First-principles data

formula	symmetry	system	method	remark	result	lab value
Hf2Ta3NbC6	Pm	Hf_Ta⁰ (site 3 of 3), periodic cell with 24 atoms	DFT (r2SCAN)	-	DOS near EF (about ±0.4 eV) 0.253 states/eV per atom	-
B6N5P	Cm	O_N (site 3 of 5), sublattice concentration 1/15	DFT (PBE)	-	energy of substitution 1.9 eV	-
(11-20) Al2PAs surface	R3m	3.9-Å-thick slab	DFT (r2SCAN)	doubtful: it includes the strain energy of another functional's geometry	surface formation energy 0.7 J/m2	-
(001) beta-GaAlO3 surface	-	11.0-Å-thick slab	PBE+D3	-	valence band maximum below the vacuum level 6.8 eV	-
ScGaAl2O6	R3	Ge_Ga, sublattice concentration 1/4	DFT-LDA	-	net spin magnetic moment per cell 0.961 Bohr magnetons; largest local spin magnetic moment μ_spin 0.229 Bohr magnetons	-
(10-10) Sn2PbS3 surface	P-3m1	10.8-Å-thick slab	DFT (PBEsol)	doubtful: it includes the strain energy of another functional's geometry	surface formation energy 0.5 J/m2	-
C	Fd-3m	-	DFT (PBE)	-	mean atomic volume 6 Å³ per atom	volume = 5.67 Å³/atom (diffraction)
LiC6	P6/mmm	-	PET-OMat-S (machine-learned potential)	-	formation enthalpy -0.2 eV per atom	-
SrMgHfTiO6	Pmm2	-	PBE+U	-	calculated bandgap energy 3.0 eV	-
Cd2ZnTe3	Imm2	(010) surface, 13.5 Å film	DFT (PBEsol)	-	surface formation energy 0.3 J/m2	-
WMoO6	Pm	-	DFT (PBE)	doubtful	conduction-band effective mass 0.75 m₀	-
(10-10) hcp strontium surface	-	3.6-Å-thick slab	PET-OMat-S (machine-learned potential)	-	surface formation energy 0.4 J/m2	-
InPb3Al8	P-3m1	-	MACE-MPA-0 (machine-learned potential)	-	mean atomic volume 22 Å³ per atom	-
CsHgSb	P63/mmc	Ge_Sb, sublattice concentration 1/8	PW91	doubtful: the moment doesn't fit the electron count, so bands are partly filled on this k-mesh	calculated HOMO-LUMO energy gap ΔEHL 0.000 eV	-
P2Te3	Pnma	-	hybrid DFT (HSE06)	-	calculated bandgap energy 0.7 eV	-
HfTaSe4	C2/m	-	DFT-LDA	-	mean atomic volume 22 Å³ per atom	-